Computed values

Crystal & Symmetry & Method & Cell volume per atom [A^3/atom] & experimental value \\
\hline
LaGa2 & P6/mmm & DFT-LDA & 23 & volume 23.71 Å³/atom (diffraction) \\